With r²SCAN, we obtain for SiGe5N8 in Pm a volume of 12.0 Å³ per atom. Calculations on TaZrW2 in P2/m, no. 10 (same cell size and shape as TaNbW2) with GGA-PBEsol yield a mean distance to the nearest neighbour of 2.756 Å and a mean distance from the Zr site to its 8 nearest neighbours of 2.781 Å. With PET-OMAD-S (machine-learned potential), we obtain for NbTa2CN2 in P-6m2, no. 187 a volume of 10.9 Å³ per atom. Calculations on Ta2NbAsO10 in Amm2, no. 38 ((001)-plane biaxial strain: +1.5%) with HSE06@PBE yield a calculated smallest direct gap of 4.808 eV. With PW91, we obtain for TaInO2 in P-6m2, no. 187 (remark: without LO-TO splitting) a top optical phonon of 572 cm⁻¹. With GGA-PBE, we obtain for Hf2ZrC2N in P3m1, no. 156 ((0001)-plane biaxial strain: +2.4%) a lattice constant a of 3.356 Å, a lattice constant c of 7.929 Å, a density of 10.44 g/cm³, a mean distance to the nearest neighbour of 2.324 Å, a shortest distance from C to its first shell of neighbours of 2.301 Å and a longest distance from C to its first shell of neighbours of 2.368 Å. With GGA-PBEsol, we obtain for zirconia (ZrO2) in Pca2_1, no. 29 (+1.2% [001] uniaxial strain) an energy relative to the unstrained cell of 1.467 meV/atom and a uniaxial stress, positive in tension of 3.741 GPa. With GGA-PBEsol, we obtain for Mg3Zn2O5 in R-3m, no. 166 (-2% [1-100] uniaxial strain) a calculated band gap of 2.36 eV. With GGA-PBE, we obtain for Pb2SSe in R-3m an energy of formation of -0.56 eV per atom. Calculations on GaNbS2Se2 in P3m1, no. 156 (same cell size and shape as ScNbS2Se2) with GGA-PBE yield a density of states within about 0.2 eV of the Fermi level of 0.839 states/eV per atom. Calculations on face-centered cubic nickel with r²SCAN yield a volume of 10.5 Å³ per atom. Experimentally, it has a volume of 10.94 Å³/atom (diffraction). Calculations on YLuAl2O6 in P-3m1 (+1.6% biaxial strain in the (0001) plane) with DFT-LDA (remark: doubtful) yield a mean electron mass of 0.37 electron masses.